Simulation summary

| crystal | space group | system | method | remark | result | expt. |
|---|---|---|---|---|---|---|
| rock-salt AgF | Fm-3m | - | PBE+SOC | - | atomic volume 16 Å³ per atom | volume 14.89 Å³/atom (diffraction) |
| FeCoB2 | Pmn21 | - | RPBE | doubtful: it includes the strain energy of another functional's geometry | enthalpy of formation -0.3 eV per atom | - |
| tetragonal thallium gallium disulfide | I4/mcm | - | GLLB-SC | - | calculated direct band gap 1.793 eV | TlGaS2 (monoclinic, C2/c): smallest direct gap 2.62 eV (single crystal, low temperature, exciton peak plus estimated exciton binding energy, exciton absorption) |
| orthorhombic Ta3W5 | Pmmm | - | GGA-PBEsol | - | enthalpy of formation -0.1 eV per atom | - |
| PtPdSi2 | P21 | - | SCAN | - | N(E) within ~0.2 eV of EF 0.241 states/eV per atom | - |
| cubic AlAs4In3 | P-43m | in the AlGa3As4 lattice | HSE06@PBE | - | calculated Eg 2.0 eV | - |
| monoclinic S2Se2SnZr | Pm | - | DFT-LDA | doubtful: it includes the strain energy of another functional's geometry | enthalpy of formation -0.9 eV per atom | - |
| cubic La3Pb | Pm-3m | - | PBE+rVV10L | - | N(E) within ~0.2 eV of EF 1.425 states/eV per atom | - |
| hexagonal CdO3Zn2 | P6_3mc | uniaxial strain ε = +1.6% along [0001] | GGA-PBEsol | - | atomic volume 13 Å³ per atom | - |
| orthorhombic GeO6Si2 | C222 | at a pressure of 20 GPa | PBE+D2 | - | directional harmonic mean hole mass ⟨1/mh*⟩⁻¹ 1.495 m_e | - |
| tetragonal HfNbO6Pb2 | P4/mmm | biaxially strained by +0.75% in the (001) plane | PET-MAD-S 1.6 (machine-learned potential) | - | energy relative to the unstrained structure 1.706 meV atom⁻¹; mean in-plane stress (negative in compression) 2.623 GPa | - |
| cubic nickel antimonide | F-43m | - | PET-OMat-S (machine-learned potential) | - | atomic volume 23 Å³ per atom | NiSb (P63/mmc): volume 17.28 Å³/atom (diffraction) |
| rhombohedral CdHgSSe | R3m | - | GGA-PBEsol | - | frequency of the lowest Γ-point optical mode (negative values denote imaginary frequencies) 27.18 cm^-1 | - |
| hexagonal indium monosulfide | P6_3mc | - | PBE+D3(BJ) | - | atomic volume 26 Å³ per atom | InS (Pnnm): volume 23.29 Å³/atom (diffraction) |
| orthorhombic BaO6SrZr2 | Cmmm | - | GGA-PBE | - | atomic volume 15 Å³ per atom | - |
| pyrochlore AgTaO3 | Fd-3m | +2.4% biaxial strain in the (110) plane, other dimensions held | r2SCAN meta-GGA | - | electron effective mass 0.44 m_e | - |
| RbSnI3 | Pm-3m | - | r2SCAN meta-GGA | - | enthalpy of formation -1.1 eV per atom | - |
| trigonal MoS8V2W | P3m1 | - | PBE+D3(BJ) | - | N(E) within ~0.4 eV of EF 0.265 states/eV per atom; DOS spin polarization near EF -19.08 %; largest local spin magnetic moment μ_spin 0.713 μ_B | - |
| cubic perovskite barium ruthenate | Pm-3m | in the BaFeO3 lattice | GGA-PBEsol | doubtful | N(E) within ~0.2 eV of EF 0.625 states/eV per atom; largest local spin magnetic moment μ_spin 0.791 μ_B | - |
| S2Sb2SnTe2 | - | two-dimensional crystal, biaxial in-plane strain ε = +4% | GGA-PBEsol | doubtful: the gap is so narrow that the bands may be inverted | electron effective mass 0.21 m_e | - |
| CaPbTe2 | P4/mmm | - | GGA-PBE | - | electron effective mass 0.14 m_e | - |
| hexagonal ReB2 | P63/mmc | - | revPBE | - | N(E) within ~0.2 eV of EF 0.207 states/eV per atom | - |
| triclinic MnNiO6V2 | P-1 | - | PBE+U | - | unit-cell parameter a 5.150 Å; lattice parameter b 5.245 Å; unit-cell edge length c 7.555 Å | - |
| CsScBr2Cl | P4/mmm | +0.75% biaxial strain in the (110) plane | rev-vdW-DF2 | - | atomic volume 30 Å³ per atom | - |